{"compound": "Zr3Ti3GaBi2", "space_group": "No. 189", "system": "biaxial ε∥ = +1.6%, (0001) plane", "method": "DFT (PBEsol)", "mean density of states in a window of roughly ±0.2 eV centred on EF [states/eV per atom]": 0.454, "strain energy Es [meV per atom]": 6.039, "average in-plane normal stress (+ tensile, − compressive) [GPa]": 2.831}
{"compound": "La5Ga3", "space_group": "No. 193", "observed": "La5Ga3 (P4/ncc): volume 30.02 Å³/atom (diffraction)", "method": "DFT (PBEsol)", "remark": "doubtful: it relaxed to a cell whose proportions differ from the given one's by over 8%", "volume per atom [Å^3/atom]": 29}
{"compound": "Lu6TaO12", "space_group": "No. 148", "system": "biaxial ε∥ = -1%, (0001) plane", "method": "r2SCAN meta-GGA", "cell parameter a [Å]": 9.533, "cell parameter along the c axis [Å]": 9.183, "theoretical density [g/cc]": 9.807, "mean nearest-neighbour distance [Å]": 2.088, "minimum distance from Lu to its nearest neighbors [Å]": 2.143, "longest Lu bond length in the first coordination shell [Å]": 2.527}
{"compound": "GaAl2P3", "space_group": "No. 9", "system": "-2% uniaxial deformation along [100]", "method": "GFN1-xTB (tight binding)", "volume per atom [Å^3/atom]": 22}
{"compound": "Au5In", "space_group": "R32", "method": "DFT (PBEsol)", "bulk modulus [GPa]": 153}
{"compound": "In3GaAl2N6", "space_group": "No. 6", "system": "Pm chemical order, 38% hetero-pairs", "method": "r2SCAN meta-GGA", "relative energy taking the Pm atomic ordering with 50% unlike-species pairs as zero [meV per atom]": -0.199}
{"compound": "Ni4Sn3Sb", "space_group": "No. 8", "method": "r2SCAN meta-GGA", "formation enthalpy [eV atom⁻¹]": -0.2}
{"compound": "Sr3Ca3Pb10", "space_group": "No. 5", "system": "lattice parameters set to Sr3Ca3Sn10 values", "method": "HSE12s", "calculated band-gap energy [eV]": 0.0}